First-principles data

Calculations on Sb on the Hg site in Hg1 S4 Zn3 (P-4m2, tetragonal) (under +1.2% of biaxial strain in the (001) plane (on the ordered crystal's own axes), 1 in 4) with DFT-PBE (remark: doubtful: the moment doesn't fit the electron count, so bands are partly filled on this k-mesh) yield a net spin magnetisation per cell of 0.761 Bohr magnetons and a maximum local spin moment of 0.162 Bohr magnetons.

With DFT-PBEsol, we obtain for N on the As site in As1 In1 (P3m1, trigonal) (1 in 18) (remark: doubtful) a substitution energy E_sub of 1.2 eV.

With DFT-r2SCAN, we obtain for an atomically thin sheet of Hf2 S3 Se1 a valence band maximum below the vacuum level of 6.4 eV.

With DFT-PBE, we obtain for Ag1 Bi1 Br1 Cs2 I5 (I4mm, tetragonal) (remark: doubtful: it includes the strain energy of another functional's geometry) a mixing enthalpy with respect to Fm-3m Cs2AgBiBr6 and Fm-3m Cs2AgBiI6 of 3.938 meV atom⁻¹.

Calculations on beta-tin Si (I41/amd) with DFT-r2SCAN yield a density of states within about 0.4 eV of the Fermi energy of 0.374 states/eV per atom.

Calculations on the Mo1 W1 (100) surface (Cmmm, orthorhombic) (9.4 Å film) with DFT-PBEsol yield a surface energy of 3.9 J/m².

With DFT-PBE, we obtain for Na6BiSbO8 (P2) an E_f of -1.5 eV per atom.

With SCAN, we obtain for C15 KBi2 (remark: doubtful: the k-mesh, or the interpolation on it, may be too coarse) a density of states within about 0.4 eV of the Fermi energy of 0.267 states/eV per atom.

With PBE+D3(BJ), we obtain for hexagonal GaS an average volume per atom of 22 Å³/atom. As measured, it has a volume of 21.57 Å³/atom (diffraction).

Calculations on 1T-SnS2 with PET-OMAD-S+D3(BJ) (machine-learned potential) yield an average volume per atom of 21 Å³/atom.

With DFT (LDA), we obtain for the wurtzite BP (11-20) surface (P63mc, hexagonal) (7.9 Å film) a surface energy of 2.0 J/m².

Calculations on Ge1 N4 O2 Si2 Ti1 (P1, triclinic) with DFT (LDA) (remark: doubtful: it includes the strain energy of another functional's geometry) yield a mixing enthalpy with respect to Cm GeSiN2O and Cm TiSiN2O of 30.02 meV atom⁻¹.